Calculated properties

[rev-vdW-DF2] ordered HgSe0.5Te0.5 (space group P3m1), +3% uniaxial strain along [11-20]: strain energy = 2.030 meV/atom, uniaxial stress (+ tensile, − compressive) = 0.663 GPa
[PBEsol] ordered Ge0.5Si0.5O2 (space group I-4): mean atomic volume = 15.4 Å³/atom
[PBE] hexagonal magnesium diboride: mean atomic volume = 9.6 Å³/atom; vs measured: volume = 9.68 Å³/atom (diffraction)
[PBE] MnP-type PtGe (space group Pnma), +4.5% shear strain between [001] and [010]: average DOS within approximately ±0.2 eV of the Fermi level = 0.259 states/eV per atom
[LDA] Cu5AgCl6 (space group P3m1), +0.75% uniaxial strain along [11-20]: strain energy = 0.070 meV/atom, uniaxial stress (+ tensile, − compressive) = 0.211 GPa
[PBEsol] MnCoNi2 (space group Pmm2), -4.5% biaxial strain in the (001) plane: longest Ni bond length in the first coordination shell = 2.495 Å, lattice strain perpendicular to the (001) planes = 4.812 %
[LDA] SnCrTe3 (space group R-3): largest local spin magnetic moment μ_spin = 2.807 Bohr magnetons
[PBE] Al2In4P5As (space group Pm): mean atomic volume = 24.8 Å³/atom
[LDA] V3TiO8 (space group P2/m), at 5 GPa: average DOS within approximately ±0.4 eV of the Fermi level = 0.556 states/eV per atom, spin polarization ratio near the Fermi energy = 53.79 %, largest local spin magnetic moment μ_spin = 0.839 Bohr magnetons
[revTPSS] NiPtCoFe (space group Pmmm), -0.8% biaxial strain in the (010) plane: calculated Eg = 0.00 eV
[r2SCAN] PbPdS2 (space group Imma): lattice constant a = 6.484 Å, length of lattice vector b = 11.60 Å, c lattice constant = 4.761 Å, theoretical density = 7.008 g/cc, avg. NN distance rNN = 2.463 Å
[SevenNet-l3i5 (machine-learned potential)] ordered In0.4Ga0.6Sb (space group R3m): wavenumber of the lowest-lying optical phonon at the Brillouin zone centre (negative if imaginary) = 23.44 1/cm